Computed values

## In2Al5As6Sb (R3m)
DFT (PBEsol) results
G$_{Hill}$: 30.69 GPa
polycrystalline Young's modulus (Hill): 78.89 GPa
elastic stiffness coefficient c$_{11}$: 105.5 GPa
elastic stiffness coefficient c$_{12}$: 40.15 GPa
elastic stiffness coefficient c$_{13}$: 34.98 GPa

## CaCo2B2N (I4/mmm)
DFT-LDA results
D(E) averaged from about 0.2 eV below to about 0.2 eV above E$_F$: 0.636 states/eV per atom
near-E$_F$ spin polarization: -46.40 %
maximum site-projected spin moment: 0.333 μB

## Co$_2$Ga$_3$ (P$\bar{3}$m1, trigonal), Ga-site Hg (11-fold site), 11.1% Hg substitution
vdW-DF2 results
D(E) averaged from about 0.4 eV below to about 0.4 eV above E$_F$: 0.871 states/eV per atom
near-E$_F$ spin polarization: -23.21 %
net μ$_{spin}$ per cell: 2.214 μB
maximum site-projected spin moment: 0.972 μB

## Sr2Ag4In3Al (P-4m2), neutral In-on-Ag antisite (site 1 of 3), 30-atom cell
DFT (r2SCAN) results
D(E) averaged from about 0.4 eV below to about 0.4 eV above E$_F$: 0.451 states/eV per atom

## MgGeN$_2$(110) surface (I$\bar{4}$2d, tetragonal), 10.0 Å slab
DFT (PBEsol) results
EA: 3.5 eV

## InAl$_5$PAs$_5$ (P3m1, trigonal), neutral In-site vacancy, 48-atom simulation cell, with respect to the elemental phases
PET-OMat-S (machine-learned potential) results
energy of formation: 2.5 eV

## MgScTaO$_5$ (Amm2, orthorhombic), O-site F (site 2 of 6), site fraction 1/30
hybrid DFT (HSE06) results
lattice constant a: 10.25 Å
cell parameter along the b axis: 3.904 Å
c-axis lattice parameter: 10.16 Å
avg. dopant–NN distance (4 neighbors): 2.310 Å
volume change per atom: 0.876 %

## zinc-blende BeS (F$\bar{4}$3m, cubic)
DD-r²SCANH results
theoretical largest eigenvalue gap in the neighborhood of the Fermi level: 4.689 eV
theoretical occupied-unoccupied gap: 4.689 eV
experimental value: band gap = 5.5 eV

## Pd3Cd4 (Immm)
DFT (r2SCAN) results
D(E) averaged from about 0.4 eV below to about 0.4 eV above E$_F$: 0.303 states/eV per atom

## Tl$_2$HfBr$_2$I$_4$ (C2/m, monoclinic)
N12-SX results
CBM effective mass: 1.08 m0

## Zn2SiO4 (I-42d), Se substituting for Zn, 1 in 12
hybrid DFT (HSE06) results
substitution energy E$_{sub}$: 5.4 eV

## NiSeO$_3$(100) surface (Pnma, orthorhombic), 5.8 Å slab
hybrid DFT (HSE06) results
remark: not the ground state
theoretical band gap E$_g$: 3.5 eV

## YSc$_2$N$_3$(100) surface (Pmmn, orthorhombic), 4.9 Å slab
PET-OMAD-S (machine-learned potential) results
surface formation energy: 2.9 J/m2

## alpha-Ga$_2$O$_3$ (R$\bar{3}$c, rhombohedral), O-site Br, site fraction 1/24
r²SCAN+rVV10 results
substitution energy E$_{sub}$: 7.6 eV

## GeTe (P2$_1$2$_1$2$_1$, orthorhombic)
rev-vdW-DF2 results
lattice constant a: 5.031 Å
cell parameter along the b axis: 8.608 Å
c-axis lattice parameter: 11.15 Å
crystallographic density D$_x$: 5.506 g/cc
average nearest-neighbor distance: 2.674 Å
mean interlayer distance: 5.577 Å
experimental value: GeTe (rhombohedral, R3m): density = 6.19 g/cm³

## Ti$_2$VMo$_2$(0001) surface (R$\bar{3}$m, rhombohedral), 13.5 Å slab
DFT (r2SCAN) results
theoretical band gap E$_g$: 0.0 eV

## B$_3$P$_2$As(11$\bar{2}$0) surface (P3m1, trigonal), 6.5 Å slab
DFT (PBEsol) results
surface formation energy: 1.9 J/m2

## Hf$_4$AlGe$_7$ (C2, monoclinic), neutral Ge-on-Al antisite, 48-atom supercell
DFT (PBEsol) results
D(E) averaged from about 0.4 eV below to about 0.4 eV above E$_F$: 0.228 states/eV per atom

## Co$_5$Pt$_2$ (C2/m, monoclinic)
DFT (PBEsol) results
minimum distance between any two atoms: 2.507 Å

## Sc$_5$N$_4$ (R$\bar{3}$m, rhombohedral)
DFT (r2SCAN) results
D(E) averaged from about 0.4 eV below to about 0.4 eV above E$_F$: 0.343 states/eV per atom

## Ti$_2$Rh$_3$, (001) surface slab, thickness ≈ 8 Å, Ni substituted for the outermost Rh
HISS results
work function φ: 5.2 eV

## NbWMo$_2$(110) surface (F$\bar{4}$3m, cubic), 4.5 Å slab
DFT (r2SCAN) results
work function φ: 4.4 eV

## La4Ti3O12 (R-3)
DD-PBE0 results
theoretical largest eigenvalue gap in the neighborhood of the Fermi level: 4.759 eV
theoretical occupied-unoccupied gap: 4.759 eV
experimental value: band gap = 3.95 eV (powder, diffuse reflectance onset)

## AgCl(100) surface (P4$_2$/mnm, tetragonal), 14.1 Å slab
HSE12 results
EA: 4.2 eV
experimental value: AgCl (Fm-3m): electron affinity = 3 eV